Simulation summary

compound	space group	case	method	remark	result	observed
orthorhombic Ba4Ni6SO16	Fmm2	-	PBE+U	-	volume 17.4 Å3/atom	-
orthorhombic RuPtCu2Al8	C222	-	r2SCAN meta-GGA	-	volume 15.1 Å3/atom	-
hexagonal lanthana	-	+1.5% biaxial strain in the (0001) plane	revPBE	without LO-TO splitting	ω_max(Γ) 418 cm-1	unstrained La2O3 (P-3m1): highest zone-centre phonon 408 cm⁻¹ (single crystal, Raman spectroscopy)
CsCl-type VFe	-	on the lattice of VRu	PET-OMat-S (machine-learned potential)	-	VRH shear modulus G 45.41 GPa; E_Hill 122.8 GPa; elastic stiffness c11 180.3 GPa; elastic stiffness c12 117.2 GPa; elastic stiffness c44 57.96 GPa	unstrained VFe (Pm-3m): shear modulus 65.6 GPa (ultrasonic pulse-echo)
cubic IrCoCuAl	F-43m	-	DFT (PBE)	-	density of states within about 0.2 eV of the Fermi energy 1.054 states/eV per atom; mean carrier speed at the Fermi energy 2.616 10⁵ m/s; spin polarization P close to the Fermi level -67.89 %; maximum spin magnetic moment on a single atom 0.973 Bohr magnetons	-
monoclinic Mn2VPO7	Cm	-	r2SCAN meta-GGA	-	magnetic moment 0.91 Bohr magnetons per atom	-
tetragonal lanthanum copper oxysulfide	P4/nmm	-	DFT (PBE)	without LO-TO splitting	ω_max(Γ) 450 cm-1	-
rhombohedral BiAlO3	R-3c	-	vdW-DF-cx	-	E_f -2.25 eV per atom	-
Ti2NbN3	I4/mmm	-	DFT (PBE)	-	density of states within about 0.2 eV of the Fermi energy 0.452 states/eV per atom	-
orthorhombic ruthenium sesquisilicide	-	-	SevenNet-0+D3(BJ) (machine-learned potential)	-	volume 13.6 Å3/atom	volume 13.45 Å³/atom (diffraction)
monoclinic AgCoAsO4	P21/c	-	PBE+U	-	E_f -1.35 eV per atom	-
beta-lead(IV) oxide	P42/mnm	-3% uniaxial strain along [001], other dimensions held	SevenNet-l3i5 (machine-learned potential)	-	lowest optical-branch frequency at the BZ center (negative for an imaginary mode) 17.89 cm-1	-
CuMnO2	P-1	at 4.5 GPa	DFT (PBE)	-	electron effective mass m* 0.87 m0	-
trigonal NaAgCl2	P-3m1	-0.75% biaxial strain in the (0001) plane	GLLB-SC	-	calculated E_g (direct) 3.482 eV	-
rhombohedral Sc2CaTiO6	R3	-	DFT (PBE)	-	E_f -3.30 eV per atom	-
monoclinic Sn7Si5	C2	-	DFT (PBEsol)	-	average distance from the Sn site to its 4 nearest neighbors 2.685 angstrom	-